Computed values

Cu7 Fe1 (space group I4/mmm), cell parameters taken from FePd₇ | hybrid DFT (HSE06) | magnetic moment per atom: 0.45 μB/atom
PuPt2 (space group Fd-3m) | HISS | magnetic moment per atom: 1.71 μB/atom
Ga3 U1 (space group P4/mmm) | TM (remark: not the ground state) | magnetic moment per atom: 0.00 μB/atom
Co1 Mn1 Pt1 Sn1 (space group F4̄3m), 4 GPa | DFT (r2SCAN) | magnetic moment per atom: 1.49 μB/atom
As2 Ho1 I1 O4 (space group P4/mmm) | DFT (PBEsol) | magnetic moment per atom: 0.50 μB/atom
CeAg3As2 (space group P-3m1), on the lattice of CeAg3Sb2 | hybrid DFT (HSE06) | magnetic moment per atom: 0.17 μB/atom
O12 Re1 U3 (space group Im3̄m) | DFT (PBEsol) | magnetic moment per atom: 0.05 μB/atom
Co5 Cu1 Pt1 (space group I4mm), shear strain of +0.75% between the [110] and [001] directions | DFT (r2SCAN) | magnetic moment per atom: 1.39 μB/atom
Fe1 Ni1 (space group Pmma), cell parameters taken from FePd | WC | magnetic moment per atom: 1.79 μB/atom; vs experiment: unstrained Fe0.5Ni0.5 (alloy, Fm-3m): saturation moment per atom 1.56 μB (single crystal, 300 K, disordered, volume magnetization)
Fe8Ag (space group I4/mmm) | DFT (PBEsol) | magnetic moment per atom: 2.19 μB/atom
NpNi2Ge2 (space group P4/mmm), +1.5% uniaxial strain along [001] | HSE12 | magnetic moment per atom: 0.00 μB/atom
Fe₂AlB₂ MAB phase, (001) in-plane biaxial strain of +2.4% | DFT (r2SCAN) | magnetic moment per atom: 0.58 μB/atom; vs experiment: Fe2AlB2 (Cmmm): net moment 0.48 μB/atom (at 2 K, by magnetometry, on a single crystal)
Fe1 V1 (space group Imma) | DFT (PBEsol) | magnetic moment per atom: 0.35 μB/atom; vs experiment: Fe1 V1 (Pm-3m): net moment 0.41 μB/atom (roughly)
Al4 Co5 Ge1 (space group P4/mmm), ferromagnetically ordered | DFT (PBEsol) | magnetic moment per atom: 0.12 μB/atom
Co1 Rh2 (space group C2/m) | DFT (r2SCAN) | magnetic moment per atom: 1.10 μB/atom
Nb2Co (space group P-3m1), -3% biaxial strain in the (0001) plane | MGGAC | magnetic moment per atom: 0.44 μB/atom